Simulation summary

TlAlSe<sub>2</sub> (space group I4/mcm) by HSE06 => calculated band-gap energy 0.98 eV
NaSbBr2F2 (space group C2/c) by DD-r²SCANH with spin-orbit coupling => calculated band-gap energy 5.01 eV
CaHSeI (space group Pmn2<sub>1</sub>) by G0W0 with spin-orbit coupling => calculated band-gap energy 5.82 eV
Lu<sub>2</sub>O<sub>2</sub>IBr (space group R-3m) by rev-vdW-DF2 => calculated band-gap energy 2.06 eV
La<sub>2</sub>Pd<sub>2</sub>O<sub>5</sub> (space group P4<sub>2</sub>/m) by DD-r²SCANH with spin-orbit coupling => calculated band-gap energy 2.86 eV
LiAgCrO<sub>4</sub> (space group R3) by HSE06 => calculated band-gap energy 3.02 eV
AgMoO<sub>2</sub>(AsO<sub>4</sub>) (space group P2<sub>1</sub>2<sub>1</sub>2<sub>1</sub>) by r²SCANh => calculated band-gap energy 2.77 eV
Hg<sub>3</sub>Te<sub>2</sub>S (space group Imm2) by HSE06 => calculated band-gap energy 0.00 eV
α-quartz SiO2 (space group P3221) by HSE06 => calculated band-gap energy 7.78 eV; vs experiment: band gap = 8.9 eV (α-quartz)
KLiMg3O4 (space group Cm) by r²SCAN => calculated band-gap energy 4.16 eV
ordered Na<sub>0.5</sub>Li<sub>0.5</sub>Hg (space group Cmcm) by r²SCAN => calculated band-gap energy 0.00 eV
KLiTe (space group P4/nmm) by r²SCAN+rVV10 => calculated band-gap energy 3.09 eV
CeCoSi (space group P-62m) by r²SCAN => calculated band-gap energy 0.00 eV; vs experiment: CeCoSi (P4/nmm): band gap = 0 eV (a metal, no gap)
BaCaSi (space group Pnma), start: r²SCAN by GW (G₀W₀@r²SCAN) => calculated band-gap energy 0.73 eV
KNaNb<sub>2</sub>O<sub>6</sub> (space group R3m) by HSE06 => calculated band-gap energy 3.71 eV
CsFe<sub>2</sub>P<sub>2</sub> (space group I4/mmm) by r²SCAN+rVV10 => calculated band-gap energy 0.00 eV
Cd3I5Br (space group Pmmn) by HSE06 => calculated band-gap energy 1.83 eV
K<sub>3</sub>Pd<sub>6</sub>B<sub>2</sub> (space group R-3m) by r²SCAN => calculated band-gap energy 0.00 eV
Nb3Te4 (space group Pm-3m) by PBEsol => calculated band-gap energy 0.00 eV; vs experiment: Nb3Te4 (Nb3Te4 type, P63/m): band gap = 0 eV (a metal, no gap)
ScBO<sub>3</sub> (space group C2/c) by HSE06 => calculated band-gap energy 6.24 eV
Ac<sub>2</sub>ZnO<sub>4</sub> (space group I4/mmm) by HSE06 => calculated band-gap energy 2.39 eV
Ge7Sb2Se10 (space group Cm) by rev-vdW-DF2 => calculated band-gap energy 0.13 eV
LaTiOS2 (space group No. 62) by r²SCAN+rVV10 => calculated band-gap energy 0.51 eV
CaPbBr<sub>4</sub> (space group P2<sub>1</sub>/c) by HSE06 => calculated band-gap energy 4.00 eV